Ti6GaSb [#187] (under an applied pressure of 5 GPa) was studied in LDA (VWN), where its computed band gap equals 0.00 eV.

SrCuOS [#63] was studied in DFT (PBEsol), where its computed band gap equals 0.00 eV.

ordered Sn0.125Si0.375Ge0.5 [#38] ((001) in-plane biaxial strain of -1.2%) was studied in GFN1-xTB (tight binding), where its computed band gap equals 0.00 eV.

Within DFT (PBEsol), ordered In0.4Ga0.4Al0.2P [#160] is found to have a computed band gap of 0.75 eV.

Within r2SCAN meta-GGA, rhombohedral perovskite caesium germanium bromide (lattice parameters set to CsGeCl3 values) is found to have a computed band gap of 0.83 eV.

Within PBE+D3(BJ), ordered MoS1.5Se0.5 [#31] ((010) in-plane biaxial strain of -3%) is found to have a computed band gap of 0.86 eV. Experiment gives MoS1.5Se0.5 (alloy, P63/mmc) an optical gap of 1.79 eV (1 layer, photoluminescence).

Within r2SCAN+rVV10, GeInGa3Te7 [#156] (lattice parameters set to GeBiGa3Te7 values) is found to have a computed band gap of 0.00 eV.

Within DFT (PBE), an ultrathin sheet of SbAlSe2Te (lattice parameters set to SbScSe2Te values) is found to have a computed band gap of 0.77 eV.

Within revPBE, InAlO3 [#161] is found to have a computed band gap of 2.35 eV.

Within GW (G₀W₀@PBE), anatase titania is found to have a computed band gap of 3.59 eV. When it is measured, the band gap is 3.2 eV (anatase).

Within DFT (PBEsol), NiHgF3 [#221] (FM) is found to have a computed band gap of 0.00 eV.

Ni5Cu3Al4 [#156] (lattice parameters set to Ni5Cu3In4 values) was studied in DFT (PBE), where its computed band gap equals 0.00 eV.

SrGaSnH [#156] was studied in GW (G₀W₀@LDA), where its computed band gap equals 0.72 eV.

ReSTe [#160] ((0001) in-plane biaxial strain of +2%) was studied in PBE+D3(BJ), where its computed band gap equals 0.00 eV.

WO3 [P21/c] was studied in HSE06 hybrid DFT, where its computed band gap equals 2.56 eV. Experimentally, WO3 (phase not stated) has a band gap of 2.6 eV (direct).

ordered W0.75Mo0.25 [#10] ((100) in-plane biaxial strain of -2.4%) was studied in DFT (PBEsol), where its computed band gap equals 0.00 eV.